Computed values

* tetragonal ordered Hf0.5Zr0.5Zn (P4mm), (1 1 0) face, 6.5 Å film: PBE WF 3.78 eV
* monoclinic MoReS4 (molybdenum rhenium sulfide) (Pm), ultrathin sheet, 2 layers: PBE WF 4.45 eV
* orthorhombic Ti2SO (Imm2), (0 1 0) face, 6.1 Å film: PBE WF 2.91 eV
* C54 titanium digermanide (Fddd), (1 0 0) face, 3.7 Å film: r2SCAN+D3(BJ)-ATM WF 4.10 eV
* orthorhombic Ta2TiC3 (tantalum titanium carbide) (Immm), (0 0 1) face, 9.4 Å film: r2SCAN WF 4.09 eV
* trigonal Mg2Sb3 (magnesium antimonide) (P-3m1), (11-20) face, 4.8 Å film: r2SCAN WF 4.64 eV
* rhombohedral VGe2Sb (R3m), (11-20) face, 5.4 Å film: PBEsol WF 4.28 eV
* monoclinic ordered Hf0.5Ti0.5N (C2/m), (0 1 0) face, 9.3 Å film: PBEsol WF 3.05 eV
* NiAs-type SnCu, (10-10) face, 14.1 Å film: r2SCAN WF 4.48 eV
* tetragonal CsFe2As2 (cesium iron arsenide) (I4/mmm), (1 0 1) face, 10.8 Å film: PBEsol WF 3.77 eV; vs experiment: CsFe2As2 (122-type iron arsenide, I4/mmm): work function = 1.3 eV ((001) face, photoemission spectroscopy)
* ZrVSe2Te2 (Pm), sheet, 2 layers: PBE+D3(BJ) (remark: doubtful) WF 4.81 eV
* AgCu2 (P-3m1), (10-10) surface, 11.7 Å film: PBEsol+D3(BJ) WF 4.62 eV
* monoclinic Ni3In2Sb2 (nickel indium antimonide) (C2/m), (0 0 1) face, 5.0 Å film: LDA WF 4.44 eV
* orthorhombic intermetallic PdAuSn8 (C222), (0 1 0) face, 17.6 Å film: PBE WF 3.99 eV
* YNi2B2C (I4/mmm), (100) surface, 3.5 Å film: PBEsol WF 4.40 eV
* tetragonal BaCoNiAs2 (barium cobalt nickel arsenide) (I-4m2), (1 0 0) face, 4.0 Å film: PBEsol WF 4.22 eV
* ZnGeS3, ultrathin sheet: PBEsol (remark: doubtful) WF 6.67 eV
* TaMoCo2 (Pmmm), (110) surface, 6.5 Å film: r2SCAN WF 4.85 eV
* TaWS4, sheet: r2SCAN WF 5.99 eV
* tetragonal intermetallic Ca2Au2Pb (P4/mbm), (1 0 0) face, 4.0 Å film: PBEsol WF 3.38 eV
* L12 Fe3Pt (Pm-3m), (111) surface, 8.5 Å film: PBE WF 4.92 eV
* YPtSb (F-43m), (110) surface, 13.9 Å film: PBEsol WF 3.62 eV
* W4SeTe7 (Pm), sheet, 2 layers: PBE+D3(BJ) WF 4.31 eV
* TaGe2 (tantalum digermanide), slab model of the (0001) surface, about 9 Å thick: WC WF 4.43 eV